{"formula": "ordered W0.75Mo0.25Se2", "sg": "P-6m2", "case": "lattice parameters set to W3MoS8 values", "xc": "DFT-r2SCAN", "calculated smallest direct gap [eV]": 1.697}
{"formula": "aragonite-type PbCO3", "case": "ε_biax = -1% in the (001) plane", "experiment": "unstrained PbCO3 (Pnma): volume 13.54 Å³/atom (diffraction)", "xc": "MACE-MPA-0 (machine-learned potential)", "volume [Å³/atom]": 14}